Simulation summary

| crystal | symmetry | system | measured | theory | remark | maximum zone-center phonon frequency (no LO-TO splitting) [cm-1] |
|---|---|---|---|---|---|---|
| zinc blende GaAs | F4̄3m, #216 | - | highest zone-centre phonon = 269 cm⁻¹ (far-infrared ellipsometry) | PBE+D3 | without LO-TO splitting | 264 |
| L12 Co₃Nb | - | - | - | DFT (PBE) | without LO-TO splitting | 255 |
| VTaSe₅ | I4mm, #107 | - | - | PET-OMAD-S (machine-learned potential) | without LO-TO splitting | 309 |
| Pb₅GeSi₂ | Cm, #8 | - | - | PET-OMat-S (machine-learned potential) | without LO-TO splitting | 266 |
| L12 Sn₃La | Pm3̄m, #221 | under uniaxial strain of +2.25% in the [001] direction, other dimensions fixed | - | DFT (LDA) | without LO-TO splitting | 144 |
| CdO | F-43m | - | CdO (rocksalt, Fm-3m): highest zone-centre phonon = 262 cm⁻¹ (infrared measurements) | DFT (PBE) | without LO-TO splitting | 312 |
| Ni₂CoRuSi₈ | Cm, #8 | - | - | PET-OMat-S (machine-learned potential) | without LO-TO splitting | 372 |
| NaBiO3 | R3c | on the lattice of NaNbO3 | - | DFT (PBEsol) | without LO-TO splitting | 717 |
| β-GaCuO₂ | - | -0.5% biaxial strain parallel to (100) | unstrained GaCuO2 (rhombohedral delafossite, R-3m): highest zone-centre phonon = 729 cm⁻¹ (Raman spectroscopy) | PET-OMat-S (machine-learned potential) | without LO-TO splitting | 657 |
| ordered Si₀.₅Ge₂.₅P₄ | Pm, #6 | - | - | PET-MAD-S 1.6 (machine-learned potential) | without LO-TO splitting | 506 |
| NiNbSi | F4̄3m, #216 | - | - | AM05 | without LO-TO splitting | 315 |
| AlGa₅P₃Sb₃ | R3, #146 | - | - | PET-OMat-S (machine-learned potential) | without LO-TO splitting | 403 |
| B2 HfRu | - | - | - | DFT (r2SCAN) | without LO-TO splitting | 170 |
| Sn2SSe | Pmn21 | - | - | r2SCAN+rVV10 | without LO-TO splitting | 265 |
| VZn2Al | P4/mmm | -3% biaxial strain in the (100) plane, other dimensions held | - | PET-MAD-S 1.6 (machine-learned potential) | without LO-TO splitting | 384 |
| half-Heusler PdScSb | F4̄3m, #216 | - | - | DFT (PBE) | without LO-TO splitting | 206 |
| PbSnSi₂O₈ | Pm, #6 | - | - | MACE-MPA-0 (machine-learned potential) | without LO-TO splitting | 812 |
| ordered Ga₀.₄Al₀.₆As | R3m, #160 | - | - | DFT (PBEsol) | without LO-TO splitting | 378 |
| In₃PAs₂ | I4̄m2, #119 | -1.5% biaxial strain parallel to (001) | - | GFN1-xTB (tight binding) | without LO-TO splitting | 340 |
| Nb₂HfC₂Si | P3m1, #156 | - | - | MACE-MPA-0 (machine-learned potential) | without LO-TO splitting | 566 |
| zinc blende GaN | - | -0.75% biaxial strain parallel to (001) | unstrained GaN (F-43m): highest zone-centre phonon = 552 cm⁻¹ | DFT (PBE) | without LO-TO splitting | 525 |
| Zn₃Be₃SSe₅ | P3m1, #156 | - | - | PET-OMAD-S (machine-learned potential) | without LO-TO splitting | 541 |
| NaYSe2 | R-3m | - | - | DFT (PBE) | without LO-TO splitting | 213 |
| Al₃Te₂S | P3̄m1, #164 | - | - | SevenNet-l3i5 (machine-learned potential) | without LO-TO splitting | 254 |